Simulation summary

Within BLYP, wurtzite AlN (space group P63mc) (remark: without LO-TO splitting) is found to have a highest-frequency Γ mode without LO–TO splitting of 708 cm⁻¹. Experiment gives AlN (F-43m) a highest zone-centre phonon of 646 cm⁻¹ (film, infrared spectroscopic ellipsometry).